DFT results

FeB-type YNi(010) surface (Pnma), film thickness 8.2 Å / GGA-PBE / γ_surf 1.27 J m⁻²
ordered Ga0.5Al0.5N(11-20) surface (P3m1), film thickness 4.7 Å / PBE+D3 / electron affinity 3.83 eV
YTeF (P4/nmm), (100) surface, 10.1 Å film / GGA-PBE / γ_surf 0.55 J m⁻²
Sr2AuC (Cmcm), (001) surface, 7.5 Å film / GGA-PBE / DOS within ~0.2 eV of EF 1.328 states/eV per atom
In3GaTeSe3 (Cm) / PET-OMAD-S+D3(BJ) (machine-learned potential) / atomic volume 27.6 Å³ per atom
Al3B5N8 (Cm), neutral N vacancy defect (site 7 of 8), 32-atom supercell, referenced to the pure elements / PET-OMat-S (machine-learned potential) / formation energy E_f 5.33 eV
ordered Cd0.5Zn0.5S, film, in (11-20) orientation,, ca. 8 Å thick, in the ordered crystal's own setting / HSE06@PBE / calculated bandgap 3.22 eV
ordered TiGe0.5Si1.5 (P2/c) / rev-vdW-DF2 / DOS within ~0.4 eV of EF 0.355 states/eV per atom
ordered Ga1.5Al0.5O3 (R3), neutral Ga vacancy defect (site 3 of 3), 40-atom supercell / GGA-PBE / net magnetic moment of the simulation cell (spin only) 2.999 μ_B / maximum atom-resolved spin moment 0.391 μ_B
ScInAlGaO6 (R3) / MACE-MPA-0 (machine-learned potential) / G_Hill 81.43 GPa / Young's modulus E in the Hill approximation 210.1 GPa / elastic stiffness constant C11 322.4 GPa / elastic stiffness constant C12 150.1 GPa / elastic stiffness constant C13 91.23 GPa / elastic stiffness constant C33 231.6 GPa
SbAs3 (R-3m) / PET-OMat-S (machine-learned potential) / mixing energy relative to Sb and As in the R-3m structure 15.87 meV/atom
GaN(10-10) surface, film thickness 11.0 Å / LDA / calculated minimum vertical band gap 1.634 eV; vs measured: bulk GaN (wurtzite, P63mc): band gap 3.4 eV (optical)
HfNbCN (R3m) / r²SCAN / DOS within ~0.4 eV of EF 0.315 states/eV per atom
β-GeTe(100) surface, film thickness 12.0 Å / GGA-PBE (remark: doubtful: it includes the strain energy of another functional's geometry) / γ_surf 0.09 J m⁻²
Pd(001) surface, film thickness 5.9 Å / r²SCAN / average nearest-neighbor distance 2.742 angstrom / film thickness (nucleus to nucleus) 3.849 angstrom / minimum nearest-neighbour distance 2.742 angstrom
calcite-type FeCO3, N on the O site, dopant: N, 4.17% / GGA-PBEsol / net magnetic moment of the simulation cell (spin only) 33 μ_B / maximum atom-resolved spin moment 3.423 μ_B
Fe2S3 (R-3c), (0001) surface, 9.1 Å film / LDA (remark: doubtful: it includes the strain energy of another functional's geometry) / γ_surf 1.66 J m⁻²
ilmenite-type LiTaO3, neutral interstitial Ta, 40-atom supercell, referenced to the pure elements / GGA-PBEsol / formation energy E_f 3.48 eV
low cristobalite (SiO2), (001) face, film thickness 12.0 Å / PBE+D3 / valence band maximum below the vacuum level 7.85 eV; vs measured: SiO2 (amorphous): ionisation energy 9.4 eV
Au4Ag(001) surface (C2/m), film thickness 18.4 Å / PBE+D3 / WF 4.93 eV
InGa3Te2Se2 (P3m1), neutral Ga-on-In antisite, 32-atom cell, from the pure elements / PET-OMat-S+D3(BJ) (machine-learned potential) / formation energy E_f -0.25 eV
rutile HfO2(001) surface, film thickness 8.0 Å / LDA / average nearest-neighbor distance 1.976 angstrom / film thickness (nucleus to nucleus) 6.311 angstrom / minimum nearest-neighbour distance 1.925 angstrom
WZ InAs(10-10) surface, film thickness 14.9 Å / GGA-PBEsol / electron affinity 4.45 eV; vs measured: InAs (F-43m): electron affinity 4.9 eV (300 K)
SiS2 (P4_2/nmc), 2D slab, 4-layer / LDA / valence band maximum below the vacuum level 5.74 eV